{"compound": "Sc2InGa2N5", "space_group": "Cm", "method": "PET-OMAD-S+D3(BJ) (machine-learned potential)", "elastic Debye temperature [K]": 627.1}
{"compound": "WSSe", "space_group": "R3m", "system": "ultrathin sheet, 3 layers", "method": "LAK", "remark": "doubtful", "ionization potential [eV]": 3.73}
{"compound": "GeSi2(1 0 0) surface", "space_group": "C2/m", "system": "17.7 Å film, hydrogen-capped", "method": "HSE06@PBE", "calculated band gap [eV]": 1.37}
{"compound": "AgAl", "space_group": "R-3m", "system": "(11-20) surface, 4.4 Å film", "method": "PBEsol", "density of states within about 0.2 eV of the Fermi level [states/eV per atom]": 0.652}
{"compound": "Ga4Al2P3N3", "space_group": "C222", "method": "PBEsol", "volume [Å³ per atom]": 15.0}
{"compound": "galena (PbS)", "space_group": "Fm-3m", "system": "(001) surface, 11.8 Å film", "method": "LDA", "ionization potential [eV]": 4.56, "lab value": "PbS (Fm-3m): ionisation energy = 5 eV (photoemission threshold)"}
{"compound": "graphite (carbon)", "space_group": "P6_3/mmc", "system": "ultrathin sheet, 1 layer", "method": "LDA", "calculated band gap [eV]": 0.00, "lab value": "C (P63/mmc): band gap = 0.0 eV (film, 1 layer, electrical transport in field-effect transistors)"}
{"compound": "MgZnHF3", "space_group": "Cmcm", "method": "PBEsol", "lattice constant a [Å]": 6.618, "lattice constant b [Å]": 6.170, "lattice constant c [Å]": 6.333, "density [g/cm³]": 3.793, "mean distance to the nearest neighbour [Å]": 1.855, "shortest distance between two atoms [Å]": 1.629}
{"compound": "ordered TaW0.5Mo0.5Si4", "space_group": "Cmm2", "system": "Nb_Ta (site 1 of 2), 25% Nb", "method": "PBEsol", "density of states within about 0.4 eV of the Fermi level [states/eV per atom]": 0.248}
{"compound": "IGZO", "space_group": "R3m", "system": "Mg_Zn, 1 in 4", "method": "PBE", "calculated widest gap near the Fermi level [eV]": 1.329, "calculated gap between filled and empty levels [eV]": 1.329, "lab value": "undoped InGaZnO4 (R-3m): band gap = 3.5 eV (single crystal)"}
{"compound": "platinum diarsenide", "space_group": "Pa-3", "system": "Co_Pt, 1 in 8", "method": "LAK", "remark": "doubtful: it includes the strain energy of another functional's geometry", "substitution energy [eV]": 1.71}
{"compound": "titanium dioxide(0 0 1) surface", "space_group": "Pnma", "system": "4.5 Å film", "method": "PBE", "ionization potential [eV]": 6.38, "lab value": "TiO2 (P42/mnm): ionisation energy = 7.36 eV (single crystal, (001) face, photoelectron spectroscopy)"}
{"compound": "ordered Hf0.5Zr0.5GeO4", "space_group": "I-4m2", "system": "Sb_Ge (site 1 of 2), 1 in 6", "method": "PBEsol", "remark": "doubtful", "net spin moment of the cell [μB]": 0.110, "largest spin moment on one atom [μB]": 0.021}
{"compound": "NiAs-type chromium monotelluride(11-20) surface", "system": "4.0 Å film", "method": "PBE", "work function [eV]": 4.23}
{"compound": "NaCl-type sodium bromide", "method": "vdW-DF-cx", "volume [Å³ per atom]": 27.0, "lab value": "volume = 26.64 Å³/atom (diffraction)"}
{"compound": "hexagonal gadolinium oxide(0001) surface", "space_group": "P-3m1", "system": "5.8 Å film", "method": "PBEsol", "electron affinity [eV]": 2.92, "lab value": "Gd2O3 (Ia-3): electron affinity = 2.5 eV"}
{"compound": "beta-silicon nitride", "method": "LDA", "remark": "doubtful: it includes the strain energy of another functional's geometry", "energy of formation [eV per atom]": -1.52, "lab value": "formation enthalpy = -828 kJ/mol (powder, 298.15 K, fluorine combustion calorimetry)"}
{"compound": "TaWS4", "space_group": "Pmma", "system": "ultrathin sheet, 2 layers", "method": "PBE+D3(BJ)", "mean distance to the nearest neighbour [Å]": 2.424, "height between the outermost atoms [Å]": 9.162, "mean spacing of the layers [Å]": 6.013}
{"compound": "NiPtAs4", "space_group": "P2_1/c", "system": "Sn_As (next to 1 As, 2 Ni and 1 Pt), 1 in 16", "method": "PBE", "remark": "doubtful: it includes the strain energy of another functional's geometry", "substitution energy [eV]": 0.60}
{"compound": "ScRuGe", "space_group": "P-62m", "method": "PBEsol", "density of states within about 0.2 eV of the Fermi level [states/eV per atom]": 0.298}
{"compound": "copper indium oxide(11-20) surface", "space_group": "P3m1", "system": "7.0 Å film", "method": "PBE", "remark": "doubtful: the gap is so narrow that the bands may be crossed or inverted", "calculated smallest direct gap [eV]": 0.024}
{"compound": "CsRbCl2", "space_group": "P4/mmm", "system": "(110) surface, 6.7 Å film", "method": "PET-OMat-S (machine-learned potential)", "surface energy [J/m²]": 0.09}
{"compound": "NbW2MoSe8", "space_group": "Pmm2", "system": "neutral Mo_W (site 1 of 2), 24-atom cell", "method": "LDA", "remark": "doubtful", "density of states within about 0.4 eV of the Fermi level [states/eV per atom]": 0.277}
{"compound": "Sr2TiTaO6", "space_group": "P4/mmm", "system": "neutral V_Sr, 30-atom cell, from the pure elements", "method": "PBEsol", "defect formation energy [eV]": 3.01}